DFT results

LiY2SbO6 (R3) by HSE06 => computed band gap 5.5 eV
WPtZn (F-43m) by r²SCAN => energy of formation 0.0 eV/atom
Hf8BC3N4 (R-3m) by GGA-PBEsol => volume 12 Å³/atom
SnCl4 (P21/c), (102) surface by r2SCAN+rVV10 => surface energy 0.1 J/m2
In4S3 (Pnnm) by r2SCAN+rVV10 => density 5.20 g/cm³, energy above competing phases 21 meV/atom, cohesive energy 3.40 eV/atom
Lu2Cr3O12 (Fddd) by r2SCANh => volume 13 Å³/atom
(210) ScMgIr2 surface (Fm-3m) by r²SCAN => surface energy 2.2 J/m2
La3MnSi5 (P-62m), neutral Mn vacancy, Mn-rich by r²SCAN => defect formation energy 0.6 eV
stannite Cu2ZnGeSe4 (I-42m), temperature: 300 by Boltzmann equation in PET-MAD, on a structure that the potential relaxed and DFT didn't => mean lattice thermal conductivity at 300 K by the Boltzmann equation in a learned potential 6.19 W/(m K), lattice thermal conductivity in its best direction at 300 K by the Boltzmann equation in a learned potential 6.38 W/(m K), lattice thermal conductivity in its worst direction at 300 K by the Boltzmann equation in a learned potential 5.79 W/(m K), ratio of the best direction's lattice thermal conductivity to the worst's at 300 K by the Boltzmann equation in a learned potential 1.10, mean lattice thermal conductivity with one isotope of each element at 300 K by the Boltzmann equation in a learned potential 6.27 W/(m K), mean width of the phonons, as a share of their frequency, at 300 K by the Boltzmann equation in a learned potential 2.56 %; vs experiment: Cu2ZnGeSe4 (phase not stated): thermal conductivity 3.21 W/(m K) (300 K)
AgPb2Nb3O10 (Imm2) by r²SCAN => volume 14 Å³/atom
Zr3TiC4 (C2/m), (31-1) surface by BEEF-vdW, on RPBE's structures => adsorption energy of H by BEEF-vdW -0.52 eV, adsorption energy of N by BEEF-vdW -0.55 eV, adsorption energy of H less that of N by BEEF-vdW 0.02 eV
Co4AsP3 (P2_1/m) by r²SCAN => bulk modulus 187 GPa
Sc12Co6Pb (Im-3), elements: metals by r²SCAN (remark: another defect is cheaper) => energy of the cheapest swap of two unlike atoms 2.63 eV
CsSc2O2N (P-3m1) by r2SCAN+rVV10 => density 5.21 g/cm³, energy above competing phases 69 meV/atom, cohesive energy 5.94 eV/atom
CoNiGa2 (Fm-3m), H_{i} by r²SCAN => binding energy of one added H atom -1.15 eV, volume that one added H atom takes up 3.6 Å³, change of the cell's net moment with one H atom added 0.28 μB
KGaTa3WTe4 (Immm) by r2SCAN+rVV10 => volume 27 Å³/atom
Ni3P2 (I4/mmm) by r²SCAN => density 5.99 g/cm³, energy above competing phases 30 meV/atom, cohesive energy 4.63 eV/atom, states at Fermi level 0.63 per eV per atom
(111) YCu6O8 surface (Fm-3m) by r²SCAN => adsorption energy of H by r2SCAN -1.59 eV, adsorption energy of S by r2SCAN -0.37 eV, adsorption energy of H less that of S by r2SCAN -1.22 eV
K2BeTiO4 (Pca2_1), Ba_{K} by the study of a defect in HSE06 (with r2SCAN+rVV10's lattice and size correction) => dopant donor level below the conduction-band bottom, by HSE06 1.11 eV, defect's deepest level by HSE06, from the nearer band edge 1.11 eV
MnSi2(P2O7)3 (P21/c) by r2SCAN+U => volume 11 Å³/atom
LaBe3N3 (Pm-3n) by r²SCAN => volume 9 Å³/atom
Ir3AuBi8 (R-3) by r2SCAN+rVV10 => energy of formation 0.0 eV/atom
Ti2W3N5 (Ama2) by GGA-PBEsol => shear modulus 261 GPa, Young's modulus 634 GPa
(11-20) LiCuZnTe2 surface (R3m) by r²SCAN => ionization energy 4.3 eV
CaHgC4 (Fmmm) by r2SCAN+rVV10 => volume 14 Å³/atom
SrSi4O9 (P2_1) by r²SCAN => computed least direct gap 5.54 eV
(001) Ba4Ti2Nb10O17F2 surface (I4/mmm) by r²SCAN => surface energy 0.2 J/m2
YGeTe (P4/nmm) by r²SCAN => energy of formation -1.0 eV/atom
Y2Hf2O7 (Ama2) by HSE06 => static permittivity 22
IrTe (P-3m1) by r2SCAN+D4 => volume 24 Å³/atom; vs experiment: IrTe (P63/mmc): volume 18.09 Å³/atom (diffraction)
NaGe28MoTe6Se24 (P1) by r²SCAN => bulk modulus 24 GPa
LiRh2O4 (P2/m) by r²SCAN => density 6.05 g/cm³, energy above competing phases 79 meV/atom, cohesive energy 4.56 eV/atom, states at Fermi level 0.22 per eV per atom